DFT results

r²SCAN predicts that a Sb dopant on a Hg site in MgCd₂HgSe₄ [No. 121] (1 out of 5) has a lattice parameter a of 6.161 Å and a c of 12.11 Å.
r²SCAN predicts that Br substituting for Cl (next to 5 Ag and 1 Na) in NaAg2Cl3 [I4/mmm] (1 in 15) has a lattice parameter a of 3.943 Å, a c of 16.78 Å, an average distance from the dopant site to its 6 nearest neighbors of 2.856 Å and a lattice volume change on a per-atom basis of 1.053 %.
r²SCAN predicts that Hf₃Ta₂NbN₆ [No. 156] has a lattice parameter a of 3.037 Å and a c of 16.62 Å.
r²SCAN predicts that Sc₄GeTe₃ [No. 65] has a lattice parameter a of 8.271 Å, a unit-cell edge length b of 11.63 Å and a c of 4.075 Å.
r²SCAN predicts that SrZnC₂N₄ [No. 11] has a lattice parameter a of 3.601 Å, a unit-cell edge length b of 6.366 Å and a c of 10.14 Å.
r²SCAN predicts that a Zn dopant on a Si site in Sc₃SiTe₂ [No. 12] (1 out of 6) has a lattice parameter a of 7.030 Å, a unit-cell edge length b of 12.17 Å, a c of 7.122 Å, an average distance from the dopant site to its 6 nearest neighbors of 2.719 Å and a lattice volume change on a per-atom basis of 0.081 %.
r²SCAN predicts that TaNb₂MoCo₁₂ [No. 107] has a lattice parameter a of 5.074 Å and a c of 14.36 Å.
r²SCAN predicts that a Ge dopant on a Sb site in PdNiSb [No. 216] (1 out of 8) has a lattice parameter a of 5.868 Å, an average distance from the dopant site to its 4 nearest neighbors of 2.459 Å and a lattice volume change on a per-atom basis of -1.453 %.
r²SCAN gives ZrSc17As6P9S3 [P1] a lattice parameter a of 8.467 Å, a unit-cell edge length b of 10.01 Å and a c of 10.01 Å.
r²SCAN predicts that a S dopant on a Cl site in VH₄O₂Cl₂ [No. 12] (1 out of 10) (remark: not the ground state) has a lattice parameter a of 7.274 Å, a unit-cell edge length b of 8.690 Å, a c of 3.609 Å, an average distance from the dopant site to its 2 nearest neighbors of 2.230 Å and a lattice volume change on a per-atom basis of -1.139 %.
HSE06 predicts that BaY2NiO5 [Immm] (remark: not the ground state) has a lattice parameter a of 3.763 Å, a unit-cell edge length b of 5.747 Å, a c of 11.32 Å, a density ρ of 6.159 g/cm3, an average distance from each atom to its closest neighbor of 2.206 Å and a minimum distance between any two atoms of 1.881 Å. Experimentally, it has a = 3.761, b = 5.761, c = 11.323 Å (294 K, diffraction, on the paper's own axes).
r2SCAN+D3(BJ) gives InSbS [No. 12] a lattice parameter a of 12.24 Å, a unit-cell edge length b of 3.989 Å, a c of 7.882 Å, a density ρ of 5.031 g/cm3, an average distance from each atom to its closest neighbor of 2.625 Å and a lattice parameter β (conventional cell) of 112.9 °.